Calculations on Li2MgTl (Fm-3m) with DFT-PBE yield an electronic density of states near the Fermi level (within about 0.2 eV) of 0.306 states/eV per atom and an avg. Fermi velocity vF of 10.22 10⁵ m/s. With PBE+rVV10L, we obtain for AlIr (R3̄m, no. 166) an electronic density of states near the Fermi level (within about 0.2 eV) of 0.538 states/eV per atom and an avg. Fermi velocity vF of 6.765 10⁵ m/s. Calculations on TaPtSe₄ (C2/c, no. 15) with PBE+D3(BJ) yield a V/N of 21.3 A^3/atom. With AM05, we obtain for LuPb₂AsO₆ (P4/mmm, no. 123) a theoretical electronic band gap of 0.00 eV. Calculations on NbGa₃ (I4/mmm, no. 139) (at a pressure of 15 GPa) with DFT-PBEsol yield a theoretical electronic band gap of 0.00 eV. With DFT (r2SCAN), we obtain for YScAl₂O₆ (P3̄m1, no. 164) (at the lattice parameters of YLuAl₂O₆) a theoretical minimum vertical band gap of 4.682 eV. With MACE-MPA-0 (machine-learned potential), we obtain for monoclinic ZrO2 (P21/c) (+1.5% biaxial strain in the (001) plane) a strain energy of 5.768 meV atom⁻¹ and a half-trace of the in-plane stress tensor (compression negative) of 4.899 GPa. With r2SCAN+rVV10, we obtain for lead zirconate (P4mm, no. 99) (biaxially strained by -1% in the (001) plane) an electron effective mass of 0.33 m_0. Calculations on NaMg₁₄Nb (P6̄m2, no. 187) with LDA (VWN) yield an electronic density of states near the Fermi level (within about 0.4 eV) of 0.549 states/eV per atom. Calculations on tetragonal cesium superoxide with DFT-PBEsol yield an electronic density of states near the Fermi level (within about 0.2 eV) of 2.082 states/eV per atom and an avg. Fermi velocity vF of 0.995 10⁵ m/s. With DFT-PBE, we obtain for ordered Sn₀.₂Si₀.₈C (Cm, no. 8) an electron effective mass of 0.30 m_0. Calculations on zircon-type scandium phosphate (I4₁/amd, no. 141) with DFT-PBEsol (remark: without LO-TO splitting) yield a highest optical phonon frequency at Γ of 1055 1/cm. Calculations on ordered In₀.₅Sc₀.₅N (P3m1, no. 156) (at the lattice parameters of InAlN₂) with DFT (LDA) (remark: doubtful) yield a directionally averaged hole effective mass (harmonic mean) of 0.911 m_0. With r2SCAN+D3(BJ), we obtain for YScInN3 (P3m1) a V/N of 12.7 A^3/atom. With DFT-PBE, we obtain for MnMoP₂ (P3̄m1, no. 164) a net spin moment of 0.36 μ_B/atom. Calculations on CoRu2Si6 (Immm) with DFT-PBEsol yield a V/N of 13.8 A^3/atom. Calculations on VMo₃S₆Se₂ (Pm, no. 6) with GFN1-xTB (tight binding) (remark: doubtful: it relaxed to a cell whose proportions differ from the given one's by over 8%) yield a theoretical electronic band gap of 0.00 eV. Calculations on Ta₃W₂Cr₃N₄ (P4mm, no. 99) with DFT-PBE yield an electronic density of states near the Fermi level (within about 0.4 eV) of 0.383 states/eV per atom. Calculations on ordered In₀.₅GaAl₀.₅S₃ (R3, no. 146) with revPBE+D3(BJ) yield a directionally averaged hole effective mass (harmonic mean) of 0.640 m_0. Calculations on B2 indium monotelluride with DFT-PBE yield an avg. Fermi velocity vF of 7.980 10⁵ m/s. With DFT-PBE, we obtain for Lu₂ScAlO₆ (P4/mmm, no. 123) a ΔEf of -2.96 eV per atom. Calculations on RuWO₅ (I4mm, no. 107) with DFT-PBEsol yield a net spin moment of 0.10 μ_B/atom. When SnTe (Fm-3m) is measured, the shear modulus is 20.8 GPa (isotropic average of measured elastic constants), the Young's modulus is 51.2 GPa (ultrasonic pulse echo), the C11 is 109.3 GPa (cubic, 293 K), the C12 is 7.5 GPa (298 K), the C44 is 9.69 GPa (298 K) and the Poisson's ratio is 0.3 (ultrasonic pulse echo). Calculations on rock-salt SnTe (Fm-3m) with DFT (r2SCAN) yield an arithmetic mean of the Voigt and Reuss shear moduli of 31.10 GPa, a VRH-averaged elastic modulus E of 75.59 GPa, a C11 of 127.5 GPa, a C12 of 2.68 GPa, a C44 of 18.72 GPa and a VRH Poisson's ratio of 0.215. Calculations on a nanosheet of cadmium bromide (both in-plane lattice constants changed by -0.75%) with DFT-PBE yield a VBM depth below vacuum of 7.25 eV. Calculations on sulfur (P3₁21, no. 152) (biaxially strained by +1.6% in the (112̄0) plane) with PET-OMat-S+D3(BJ) (machine-learned potential) yield a lowest ω_opt(Γ) (< 0 if imaginary) of 127.0 1/cm. In experiments on GaAlO3 (alloy, R-3c), the band gap is 6.45 eV (film, XPS energy-loss onset). Calculations on GaAlO₃ (R3c, no. 161) (uniaxial strain ε = -1% along [0001]) with DFT-PBE yield a theoretical electronic band gap of 3.68 eV. Experiment gives YFe6Ga6 (alloy, I4/mmm) an ordered moment of 1.68 μB (for Fe, 15 K, neutron powder diffraction). With DFT (LDA), we obtain for YFe₆Ga₆ (Immm, no. 71) an electronic density of states near the Fermi level (within about 0.4 eV) of 0.677 states/eV per atom, a spin polarization ratio near the Fermi energy of -24.17 % and a maximum local spin moment of 1.642 μ_B. In experiments on NiS (hexagonal NiAs-type, low-temperature phase, P63/mmc), the band gap is 0.15 eV (single crystal, optical reflectivity). Calculations on nickel(II) sulfide (P4₂/mmc, no. 131) with DFT-PBE yield a theoretical electronic band gap of 0.00 eV. Calculations on Mg₂TlInH₆ (P4/mmm, no. 123) (biaxially strained by +3.6% in the (100) plane) with DFT-PBE yield a length of lattice vector c of 16.67 Å, a ρ of 4.575 g/cm^3, an average nearest-neighbor distance of 2.185 Å, a shortest In–neighbor distance in the first coordination shell of 2.837 Å, a longest In–neighbour distance in the first coordination sphere of 2.927 Å and a lattice strain Δd/d0 of the (100) planes of -2.566 %. With DFT-PBEsol, we obtain for AlPS4 (I-4) a directionally averaged hole effective mass (harmonic mean) of 0.889 m_0. With MACE-MPA-0 (machine-learned potential), we obtain for ordered Hf₀.₅Ti₀.₅Ge (Pmma, no. 51) (biaxially strained by +1.5% in the (001) plane) (remark: doubtful) a V/N of 17.8 A^3/atom. With PET-OMat-S (machine-learned potential), we obtain for ordered FeSe₀.₂₅Te₀.₇₅ (P6̄m2, no. 187) a ΔEf of 0.07 eV per atom.